First-principles data

Task: estimate the DFT (r2SCAN) result for BeSiP2 (I-42d).
Answer: E_f -0.45 eV per atom

Task: estimate the DFT (PBE) result for RbAuCl4 (C2/c).
Answer: net spin moment 0.00 μ_B/atom

Q: What does DFT (r2SCAN) give for quaternary Heusler CoFeVSi?
A: The shear elastic modulus is 113 GPa and the Young's modulus (Y) is 293 GPa.

Q: What does r²SCAN+rVV10 give for Fe2Mn5S8 (No. 38)?
A: The largest atomic magnetic moment is 4.13 μB, the magnetisation μ0M is 0.19 T and the ferromagnetic stabilization energy relative to the lowest competing magnetic order is -366 meV per magnetic atom.

Q: What does r²SCAN+D4 give for C10H10O2S2 (P-1)?
A: The mean atomic volume is 10.3 Å^3/atom.

Task: estimate the r²SCAN+rVV10 result for VNiF6 (No. 148).
Answer: mean atomic volume 11.4 Å^3/atom

Task: estimate the DFT (PBE) result for PtIr2TmB (No. 123) (remark: 4f moments left out).
Answer: net spin moment 0.00 μ_B/atom

Task: estimate the r²SCAN+rVV10 result for SrCs2Cl4 (No. 139).
Answer: calculated smallest direct band-gap energy Eg,dir 5.56 eV

Q: What does DFT (r2SCAN) give for Pd2CdCuO4 (No. 131)?
A: The mean atomic volume is 11.5 Å^3/atom.

Q: What does DFT (r2SCAN) give for silver(I) iodate (AgIO3) (No. 62)?
A: The E_f is -0.29 eV per atom.
Experimentally, AgIO3 (Pca21) has a formation enthalpy of -42.02 kcal/mol (298 K).

Q: What does DFT (r2SCAN) give for Al2Mn6NbGe4 (No. 191)?
A: The largest atomic magnetic moment is 2.43 μB, the magnetisation μ0M is 0.80 T, the magnitude of the spin polarisation P at the Fermi energy is 4 % and the ferromagnetic stabilization energy relative to the lowest competing magnetic order is 5 meV per magnetic atom.

Q: What does r²SCAN+D4 give for bismuth(III) fluoride (BiF3) (No. 148)?
A: The E_f is -2.45 eV per atom.
As measured, BiF3 (phase not stated) has a formation enthalpy of -909.2 kJ/mol (298.15 K).

Task: estimate the DFT (PBE) result for Sc2IrAl (Fm-3m).
Answer: net spin moment 0.00 μ_B/atom

Task: estimate the DD-r²SCANH result for Si3O5(OH)2 (C2).
Answer: calculated band gap 10.56 eV

Q: What does r²SCANh give for TaAcO4 (No. 36)?
A: The net spin moment is 0.00 μ_B/atom.

Q: What does r²SCANh give for KCuTh(CN2)3 (P63)?
A: The mean atomic volume is 16.3 Å^3/atom.

Q: What does HSE06+D3 give for Hg3AsO4I (No. 9)?
A: The net spin moment is 0.00 μ_B/atom.

Q: What does hybrid DFT (HSE06) give for BaMgZnAs2 (I-4m2)?
A: The calculated band gap is 0.99 eV.

Q: What does r²SCAN+rVV10 give for Al2Rb2Sb2O7 (No. 164)?
A: The crystal density is 4.19 g cm⁻³, the E_compound − E_competing phases is -39 meV atom⁻¹ and the atomisation energy per atom is 5.03 eV per atom.

Task: estimate the DFT (PBE) result for ZrVAs (Pnma).
Answer: calculated band gap 0.00 eV

Task: estimate the DFT (r2SCAN) result for Co4Fe3Ti (No. 123).
Answer: mean atomic volume 11.9 Å^3/atom

Q: What does r²SCAN+rVV10 give for Li6Si2O7 (P-421m)?
A: The calculated smallest direct band-gap energy Eg,dir is 5.71 eV.

Task: estimate the DFT (r2SCAN) result for ordered Rb0.5Na0.5NO3 (No. 8).
Answer: net spin moment 0.00 μ_B/atom

Task: estimate the DFT (r2SCAN) result for CoZnAl (Fdd2).
Answer: largest atomic magnetic moment 0.86 μB, magnetisation μ0M 0.00 T, magnitude of the spin polarisation P at the Fermi energy 0.0 % and ferromagnetic stabilization energy relative to the lowest competing magnetic order -26.7 meV per magnetic atom

Q: What does r²SCAN+D4 give for NbTeSe (No. 186)?
A: The crystal density is 6.58 g cm⁻³, the E_compound − E_competing phases is 7 meV atom⁻¹ and the total DOS at the Fermi energy is 0.38 per eV per atom.

Q: What does DFT (r2SCAN) give for USiO4 (I41/amd)?
A: The E_f is -3.35 eV per atom.
In the lab, it shows a formation enthalpy of -1970 kJ/mol (powder, 298 K, oxide melt solution calorimetry).

Task: estimate the PBEsol, at the ground state's structure result for CuLuO2 (No. 166).
Answer: estimated energy of the trivalent cerium 5d state below the bottom of the conduction band 0.30 eV

Task: estimate the r²SCAN+U result for Nb3MnO6 (No. 71).
Answer: crystal density 6.03 g cm⁻³

Task: estimate the r²SCAN+U result for Sr2MnCrO6 (Fm-3m).
Answer: mean atomic volume 11.1 Å^3/atom

Task: estimate the DFT (r2SCAN) result for MoTi4Si3 (No. 140).
Answer: E_f -0.76 eV per atom

Q: What does r²SCAN+U give for MnNaCl4 (No. 43)?
A: The crystal density is 2.50 g cm⁻³ and the E_compound − E_competing phases is 25 meV atom⁻¹.

Task: estimate the DFT (r2SCAN) result for Cr7Mo2N10 (P2/m).
Answer: E_f -0.73 eV per atom